{"formula": "CsCl-type InSe", "experimental value": "InSe (R3m): formation enthalpy -118 kJ/mol (powder, 298 K, standard enthalpy from Barin's thermochemical tables)", "xc": "PET-MAD-S 1.6 (machine-learned potential)", "ΔE_f [eV per atom]": -0.21}
{"formula": "Cd5SSeTe3", "sg": "R3m", "case": "ordered, space group R3m, 21% unlike pairs", "xc": "vdW-DF", "remark": "doubtful: it includes the strain energy of another functional's geometry", "ΔE_f [eV per atom]": -0.50}
{"formula": "Ir4MgZnTi2", "sg": "I4/mmm", "xc": "MS1", "ΔE_f [eV per atom]": -0.70}
{"formula": "MoTiSe4", "sg": "Cmmm", "xc": "GGA-PBEsol", "ΔE_f [eV per atom]": -0.61}
{"formula": "TiNi3", "sg": "R-3m", "experimental value": "TiNi3 (P63/mmc): formation enthalpy -169 kJ/mol (by direct synthesis calorimetry)", "xc": "OFR2", "remark": "doubtful: it includes the strain energy of another functional's geometry", "ΔE_f [eV per atom]": -0.49}
{"formula": "CeZnCd", "sg": "P-62m", "xc": "r²SCAN", "remark": "doubtful: it includes the strain energy of another functional's geometry", "ΔE_f [eV per atom]": -0.28}
{"formula": "CdSn2O2I2", "sg": "C2/m", "xc": "r²SCAN+rVV10", "ΔE_f [eV per atom]": -1.17}
{"formula": "WTiSiC3", "sg": "P3m1", "xc": "LAK", "ΔE_f [eV per atom]": 0.09}